DFT-HSE06 gives RbAsI4O12 (C2) a calculated band gap of 4.42 eV. DFT-PBEsol predicts that triclinic CsGeS₅Ta (P1̄) (at 1 GPa) has a volume of 24.5 Å³ per atom. DFT-PBEsol predicts that cubic Br₆CsKU (F4̄3m) ((111) biaxial strain, ε∥ = +1.5%, ε⊥ = 0) has a largest spin moment on one atom of 2.084 μB, an energy relative to the unstrained cell of 1.142 meV/atom and a mean in-plane stress, positive in tension of 0.365 GPa. v2-sregTM gives hexagonal SeTi (P6₃/mmc) (remark: doubtful) a mean Fermi velocity of 2.542 10⁵ m/s. r²SCAN+D3(BJ) predicts that Sb2Ga2SSe5 (P-3m1) (+1% uniaxial strain along [11-20]) has a mean transverse strain of -0.278 %. When Be2C (Fm-3m) is measured, the volume is 6.77 Å³/atom (diffraction). PET-MAD-S 1.6 (machine-learned potential) predicts that Be2C (Fm-3m) has a volume of 6.7 Å³ per atom. HSE06+D3 predicts that beta-F₂Kr (remark: doubtful) has a mean electron mass of 1.35 electron masses. When Mn3Sn (P63/mmc) is measured, the ordered moment is 2.54 μB (single crystal, for Mn, single-crystal neutron diffraction at 300 K). DFT (LDA) gives hexagonal Mn3Sn (P63/mmc) a density of states within about 0.2 eV of the Fermi level of 0.977 states/eV per atom, a spin polarisation near the Fermi level of -36.51 % and a largest spin moment on one atom of 3.040 μB. Experimentally, In2O4Sr (Pnma) has a volume of 13.10 Å³/atom (diffraction). r²SCAN+D3(BJ) predicts that monoclinic In₂O₄Sr (C2/m) has a volume of 13.7 Å³ per atom. EV93 gives monoclinic C₆H₆S₄ (P2₁) (remark: doubtful) a hole mass (harmonic mean over directions) of 4.138 m_e. DFT-PBEsol gives orthorhombic AgS₄SnTi (Imma) (ε_[001] = -2%, uniaxial) a calculated band gap of 0.00 eV. DFT-PBEsol gives rhombohedral Ta₃W₄ (R3m) a calculated band gap of 0.00 eV. r²SCAN0 gives tetragonal AgCdCuS₄Si (I4̄) (remark: doubtful: the cell isn't fully relaxed) a volume of 20.6 Å³ per atom. DFT-HSE06 predicts that rhombohedral GeO₁₄Sc₄Si₃ (R3̄m) has a calculated smallest direct gap of 5.655 eV and a median energy of the optical transitions of 11.94 eV. DFT-r2SCAN predicts that trigonal AsO₆SbSr (P3̄1m) has a calculated smallest direct gap of 3.558 eV. SevenNet-0+D3(BJ) (machine-learned potential) gives triclinic C₂F₆Hg₂O₆S₂ (P1̄) (at 1.5 GPa) (remark: without LO-TO splitting) a top optical phonon of 1168 cm⁻¹. rigid-ion Morse (force field) gives orthorhombic BaO₄SnSr (Cmcm) a volume of 15.7 Å³ per atom. Measurements on USb2 (tetragonal, P4/nmm) find a density of 10.04 g/cm³. DFT-PBEsol predicts that USb2 (Pnma) has a density of 10.25 g/cm³, a mean distance to the nearest neighbour of 3.041 Å, a lattice constant a of 7.418 Å, a lattice constant b of 4.166 Å, a lattice constant c of 10.10 Å and a mean distance from the Sb site to its first shell of neighbours of 3.143 Å. SevenNet-l3i5 (machine-learned potential) gives LaRuPtSi2 (P4/nmm) an energy of formation of -1.02 eV per atom. When MnPd3 (I4/mmm) is measured, the volume is 14.83 Å³/atom (diffraction). SevenNet-0 (machine-learned potential) predicts that D023 MnPd₃ (I4/mmm) has a volume of 15.3 Å³ per atom. DFT-PBEsol gives tetragonal Cu₃Ni₄ (I4/mmm) a net moment of 0.25 μB per atom. DFT-r2SCAN predicts that orthorhombic AcBa₂Br₂LaO₄ (Amm2) (lattice parameters set to Ba₂LaAcO₄I₂ values) has an onset of strong absorption (10 per μm) of 5.105 eV, a reflectance at 589 nm of 10.55 %, a refractive index at 589 nm of 1.962, an extinction coefficient at 589 nm of 0.000, a refractive index at 193 nm of 2.414 and an extinction coefficient at 193 nm of 0.988. SevenNet-l3i5 (machine-learned potential) gives orthorhombic Mo₇Ti (Cmmm) ((100) biaxial strain, ε = -3%) an energy relative to the unstrained cell of 25.19 meV/atom and a mean in-plane stress, positive in tension of -8.241 GPa. DFT-PBEsol gives orthorhombic GaO₆Y₃ (Cmc2₁) a volume of 13.0 Å³ per atom.